* ordered In<sub>0.5</sub>Ga<sub>0.5</sub>N (P3m1, no. 156), +4.5% biaxial strain in the (0001) plane: GFN1-xTB (tight binding) V/N 16 A^3/atom
* Br<sub>2</sub>Cl<sub>3</sub>F<sub>3</sub> (Cm, no. 8): HSE06@PBE calculated direct gap E<sub>g</sub>,dir 3.173 eV
* ordered MoS<sub>0.5</sub>Se<sub>1.5</sub>, sheet, +0.75% biaxial strain in its plane: CHGNet 0.3.0 (machine-learned potential) strain energy E<sub>s</sub> 1.507 meV per atom, average in-plane stress (tensile positive) 1.004 N/m
* Al<sub>6</sub>AuLa<sub>2</sub>Pt (Cm, no. 8), at 2 GPa: GGA-PBE V/N 20 A^3/atom
* Al<sub>2</sub>InN<sub>4</sub>Sc (P2/m, no. 10), -2% biaxial strain in the (001) plane: GGA-PBE V/N 10 A^3/atom
* CoMnO<sub>7</sub>V<sub>2</sub> (C2, no. 5), +3% uniaxial strain along [010]: GGA-PBEsol a 6.180 Å, b lattice parameter 8.708 Å, lattice parameter c 4.959 Å, density 4.175 g cm⁻³, mean nearest-neighbor separation 1.784 Å, minimum first-shell distance around O 1.696 Å
* AuCsSe (Cmcm, no. 63), +2.25% biaxial strain in the (001) plane: GGA-PBE (remark: without LO-TO splitting) highest phonon wavenumber at q = 0 (without LO–TO splitting) 224 cm-1
* ordered GeS<sub>0.5</sub>Se<sub>0.5</sub> (P2<sub>1</sub>/m, no. 11), +1.2% biaxial strain in the (001) plane: rev-vdW-DF2 V/N 23 A^3/atom
* normal spinel dimagnesium titanate: GGA-PBEsol V/N 10 A^3/atom
* AlAsNP (R3m, no. 160): GGA-PBE (remark: without LO-TO splitting) highest phonon wavenumber at q = 0 (without LO–TO splitting) 638 cm-1
* grattarolaite (Fe<sub>3</sub>O<sub>7</sub>P) (R3m, no. 160), -2.25% biaxial strain in the (0001) plane, other dimensions held: HSEsol (remark: not the ground state) largest local spin magnetic moment μ<sub>spin</sub> 3.924 Bohr magnetons [lab value: Fe3O7P (R3m): ordered moment 4.14 μB (for Fe, at 4.5 K, by neutron diffraction, on a powder)]
* orthorhombic CsPbBr3 (Pnma), -1% uniaxial strain along [100]: r²SCAN (remark: doubtful: the result may have an error that comes from the set-up or the analysis) electron effective mass m* 0.67 m₀
* HfO<sub>4</sub>W (Cmmm, no. 65): MACE-MPA-0 (machine-learned potential) (remark: doubtful: it relaxed to a cell whose proportions differ from the given one's by over 8%) V/N 13 A^3/atom
* CuF (cuprous fluoride) (I4/mmm, no. 139): GGA-PBEsol density of states within about 0.2 eV of the Fermi energy 0.608 states/eV per atom, Fermi-surface average of v<sub>F</sub> 1.916 10⁵ m/s, DOS spin polarization near E<sub>F</sub> -29.03 %, largest local spin magnetic moment μ<sub>spin</sub> 0.070 Bohr magnetons
* Pb<sub>2</sub>Te<sub>5</sub>V<sub>2</sub> (P-3m1, no. 164): GGA-PBE density of states within about 0.2 eV of the Fermi energy 0.753 states/eV per atom, DOS spin polarization near E<sub>F</sub> 91.47 %, largest local spin magnetic moment μ<sub>spin</sub> 2.153 Bohr magnetons
* InCu2GaO4 (P-3m1): GGA-PBEsol (remark: doubtful) directional harmonic mean hole mass ⟨1/m<sub>h</sub>*⟩⁻¹ 2.884 m₀
* ordered Sn<sub>0.25</sub>Si<sub>0.75</sub>O<sub>2</sub> (C2/m, no. 12), C2/m order: SevenNet-0+D3(BJ) (machine-learned potential) formation energy -2.4 eV atom⁻¹
* F<sub>2</sub>N<sub>2</sub>TaY (P-4m2, no. 115): rev-vdW-DF2 (remark: doubtful) directional harmonic mean hole mass ⟨1/m<sub>h</sub>*⟩⁻¹ 4.525 m₀
* Sr2CuTeO6 (I4/m): r²SCAN+rVV10 net spin moment 0.1 μB/atom
* Al<sub>6</sub>Ru<sub>3</sub>Ti (Amm2, no. 38), +2% biaxial strain in the (010) plane: r²SCAN density of states within about 0.2 eV of the Fermi energy 0.361 states/eV per atom, strain energy E<sub>s</sub> 11.09 meV per atom, mean in-plane stress σ<sub>∥</sub> (positive = tensile) 5.965 GPa
* Ba2HfZrO6 (P4/mmm), +4.5% uniaxial strain along [100]: GGA-PBEsol calculated band gap E<sub>g</sub> 2.9 eV
* ordered In<sub>0.5</sub>Al<sub>0.5</sub>N (I-42d, no. 122), +2.4% biaxial strain in the (001) plane: GGA-PBEsol (remark: without LO-TO splitting) highest phonon wavenumber at q = 0 (without LO–TO splitting) 676 cm-1
* HgP<sub>2</sub>Ru (R3m, no. 160), at 1.5 GPa: rev-vdW-DF2 V/N 21 A^3/atom
* BSc<sub>3</sub>Sn (Pm-3m, no. 221), -2% uniaxial strain along [111]: LDA lowest optical phonon frequency at Γ (imaginary shown as negative) 128.2 cm-1